Compound	Space group	Case	experiment	Theory	Remark	Result
In2AlP2As	#44	-	-	HSE06@PBE	-	calculated band gap 1.94 eV
BaCa2PAs	P4mm	+0.8% biaxial strain in the (100) plane	-	HSE06@PBE	-	calculated smallest direct gap 2.448 eV
TiGe2O6	#5	-	-	LDA+U	-	electron effective mass 1.03 m_e
ordered Cd0.2Hg0.2Zn0.6S	#160	ε_biax = -1.5% in the (11-20) plane	-	DFT (LDA)	-	electron effective mass 0.11 m_e
SrTiO3	#194	-	SrTiO3 (Pm-3m): volume = 11.85 Å³/atom (diffraction)	DFT-PBE	-	volume 12.7 Å³/atom
PtCoSi4	#166	P = 16 GPa	-	DFT-PBEsol	-	calculated band gap 0.00 eV
ordered Zn0.5Hg0.5Se0.5Te0.5	#156	same cell size and shape as CdHgSeTe	-	DFT-PBE	-	calculated band gap 0.00 eV
CsLi2CuS2	P-6m2	-	-	DFT-PBEsol	-	density 3.448 g/cm³; mean distance to the nearest neighbour 2.852 Å; lattice constant a 4.891 Å; lattice constant c 6.380 Å; mean distance from the Cs site to its 3 nearest neighbours 2.824 Å
SnWO5	#31	-	-	DFT (LDA)	-	density 6.583 g/cm³; mean distance to the nearest neighbour 1.878 Å; lattice constant a 3.779 Å; lattice constant b 3.835 Å; lattice constant c 13.32 Å; mean distance from the Sn site to its 5 nearest neighbours 2.002 Å
Bi3As5	R3m	at 1 GPa	-	PBE+D3	doubtful	density of states within about 0.2 eV of the Fermi level 0.076 states/eV per atom
SnBiSbS4	I-4m2	at 1 GPa	-	DFT-PBE	-	calculated band gap 0.00 eV
BAlAsBi	#156	-	-	PBE+D4	doubtful: the gap is so narrow that the bands may be inverted	electron effective mass 0.05 m_e
SrZrNi4P4	#12	ε_biax = -1% in the (100) plane	-	PET-OMat-S (machine-learned potential)	-	energy relative to the unstrained cell 1.933 meV/atom; mean in-plane stress, positive in tension -2.203 GPa
BaSr2Zr3O9	#123	-	-	rigid-ion Morse (force field)	-	lowest optical phonon at the zone centre (negative if imaginary) 68.60 cm⁻¹
BaNCSCl	#11	under uniaxial strain of +3% in the [010] direction, other dimensions fixed	-	HSE06@PBE	-	calculated smallest direct gap 5.452 eV
Li5CrNi4O10	R-3m	-	-	PBE+U	-	formation energy -1.68 eV/atom
SnZn2SeTe2	#156	-	-	rev-vdW-DF2	-	formation energy -0.29 eV/atom
ordered ZnTe0.25Se0.75	#215	-	-	rSCAN	-	calculated band gap 1.61 eV
MgZr2O5	#63	ε_biax = +0.75% in the (001) plane	-	MACE-MPA-0 (machine-learned potential)	-	volume 14.2 Å³/atom
Ba3ZrTi2O9	Amm2	-	-	DFT-r2SCAN	-	longest distance from Ti to its first shell of neighbours 2.096 Å
ringwoodite (Mg2SiO4)	-	-	-	mBJ	-	electron effective mass 0.44 m_e
NbSSe	P3m1	-	-	DFT (LDA)	doubtful	density of states within about 0.4 eV of the Fermi level 0.703 states/eV per atom
Co3Cu3Sn2	R3m	-	-	PET-OMat-S (machine-learned potential)	-	formation energy 0.12 eV/atom
HfZrS4	-	sheet	-	DFT-PBEsol	doubtful	electron effective mass 0.38 m_e